Task: estimate the r²SCAN result for Na2Se2O7 (P-1).
Answer: ε∞ (r2SCAN) 2.56

Q: What does r²SCAN give for Zr3Ba4O10 (I4/mmm, No. 139)?
A: The ε∞ (r2SCAN) is 4.32.

Task: estimate the r²SCAN result for InZn2PN4 (Pmn2_1, No. 31).
Answer: ε∞ (r2SCAN) 5.42

Task: estimate the r²SCAN result for ordered Mg0.25Zn0.75Se (I-42m, No. 121).
Answer: ε∞ (r2SCAN) 5.75

Task: estimate the r²SCAN result for La3Ga3Al2SnO14 (P321).
Answer: ε∞ (r2SCAN) 3.66

Task: estimate the r²SCAN result for chalcopyrite ZnSiAs2.
Answer: ε∞ (r2SCAN) 10.91
Measurements on it find an electronic permittivity of 10.308 (in the basal plane).

Q: What does r²SCAN give for Be2ZnTe3 (Imm2, No. 44)?
A: The ε∞ (r2SCAN) is 7.22.

Task: estimate the r²SCAN result for GaMg2SbO6 (R3, No. 146).
Answer: ε∞ (r2SCAN) 3.45

Q: What does r²SCAN give for Mg2HgS3 (Fdd2)?
A: The ε∞ (r2SCAN) is 4.86.

Q: What does r²SCAN give for BN (P6_3/mmc, No. 194)?
A: The ε∞ (r2SCAN) is 3.64.
Measurements on BN (P63/mmc) find an electronic permittivity of 4.95 (hexagonal (hBN), in the basal plane, optical measurements).

Task: estimate the r²SCAN result for pyrochlore La2Ti2O7 (Fd-3m).
Answer: ε∞ (r2SCAN) 5.59

Task: estimate the r²SCAN result for ordered Mg0.5Zn0.5Te0.5Se0.5 (R3m, No. 160).
Answer: ε∞ (r2SCAN) 5.83

Task: estimate the r²SCAN result for VGaO4 (I-4, No. 82).
Answer: ε∞ (r2SCAN) 2.80

Q: What does r²SCAN give for ordered Mg0.4Cd0.2Zn0.4Te (C2, No. 5)?
A: The ε∞ (r2SCAN) is 6.44.

Q: What does r²SCAN give for magnetoplumbite-type Al12CaO19?
A: The ε∞ (r2SCAN) is 3.08.

Q: What does r²SCAN give for Cd3Ta6O11 (P-3m1)?
A: The ε∞ (r2SCAN) is 9.89.

Q: What does r²SCAN give for ScBaLiS3 (Cmcm, No. 63)?
A: The ε∞ (r2SCAN) is 5.67.

Q: What does r²SCAN give for cristobalite-like GeSe2 (I-42d, No. 122)?
A: The ε∞ (r2SCAN) is 6.93.

Q: What does r²SCAN give for Au2Se3O10 (Cmc2_1, No. 36)?
A: The ε∞ (r2SCAN) is 4.35.

Task: estimate the r²SCAN result for Zn2SiS4 (I-42m, No. 121).
Answer: ε∞ (r2SCAN) 5.12

Q: What does r²SCAN give for CdCu2SiSe4 (Pmn2_1, No. 31)?
A: The ε∞ (r2SCAN) is 8.15.

Q: What does r²SCAN give for Bi2O2BrCl (P4mm)?
A: The ε∞ (r2SCAN) is 5.75.

Q: What does r²SCAN give for UY6O12 (R-3, No. 148)?
A: The ε∞ (r2SCAN) is 4.15.

Task: estimate the r²SCAN result for TiBi2O5 (Cmc2_1, No. 36).
Answer: ε∞ (r2SCAN) 5.20

Q: What does r²SCAN give for Ba5Sb2O2 (P4/mmm, No. 123)?
A: The ε∞ (r2SCAN) is 7.49.

Q: What does r²SCAN give for GaMg2SbN4 (Pmn2_1, No. 31)?
A: The ε∞ (r2SCAN) is 5.14.

Task: estimate the r²SCAN result for InSbO4 (P21/c).
Answer: ε∞ (r2SCAN) 4.16

Task: estimate the r²SCAN result for Cu2SrO2 (I4_1/amd, No. 141).
Answer: ε∞ (r2SCAN) 5.56

Q: What does r²SCAN give for ScAgSeS (R3m, No. 160)?
A: The ε∞ (r2SCAN) is 8.02.

Q: What does r²SCAN give for Mg4CdS5 (R3m)?
A: The ε∞ (r2SCAN) is 4.06.

Task: estimate the r²SCAN result for NdBr2Cl (Pm, No. 6).
Answer: ε∞ (r2SCAN) 4.09

Q: What does r²SCAN give for ordered Zr0.75Ti0.25O2 (I-42m, No. 121)?
A: The ε∞ (r2SCAN) is 5.25.